Calculated properties

| formula | symmetry | case | method | result | experiment |
|---|---|---|---|---|---|
| Ba2C6(CN2) | P-3m1 | - | r2SCAN | net magnetization 0.00 μ_B/atom | - |
| cubic Ba15SrBi8Al8O48 | F-43m, cubic | wavelength: 580, thickness: 500, diameter: 5, bias: 0, gap: HSE06, bands: semilocal | AMSET (on r²SCAN's bands) | electron drift mobility in the photodiode 391.6 cm²/(V s); photodiode hole mobility μh 10.1 cm²/(V s) | - |
| monoclinic bismuth cobalt manganese oxide (Bi2CoMnO6) | P21/c, monoclinic | - | r²SCAN+U | enthalpy of formation -1.50 eV per atom | - |
| orthorhombic CrHfSbO6 | Pnc2, orthorhombic | - | Boltzmann equation in r²SCAN+U | κC/(κP + κC) at T = 300 K (r2SCAN+U phonon BTE) 3.48 %; average phonon linewidth-to-frequency ratio at 300 K from the Boltzmann transport equation with r2SCAN+U 0.86 % | - |
| orthorhombic zinc tin selenide (ZnSnSe3) | C2221, orthorhombic | wavelength: 470, thickness: 400, diameter: 20, bias: 0.8, gap: HSE06, bands: semilocal | HSE06, with r²SCAN's spin-orbit correction | calculated photodiode band gap 1.72 eV | - |
| trigonal nickel niobium oxide (Ni4Nb2O9) | P-3c1, trigonal | - | r²SCAN+U | mean atomic volume 10.6 Å³ per atom | Ni4Nb2O9 (Pbcn): volume 10.57 Å³/atom (diffraction) |
| orthorhombic Y3Sb2Te | Immm, orthorhombic | spin-orbit: if heavy | the bands' velocities (r²SCAN, with PBEsol's spin-orbit correction) | unscreened plasma frequency ωp from the r²SCAN functional 3.87 eV | - |
| trigonal TeSe3 | P3121, trigonal | - | HSE06 with spin-orbit coupling | minimum direct gap minus fundamental gap from HSE06 with spin-orbit coupling 0.08 eV; HSE06 energy gap without minus with spin-orbit interaction 0.05 eV | - |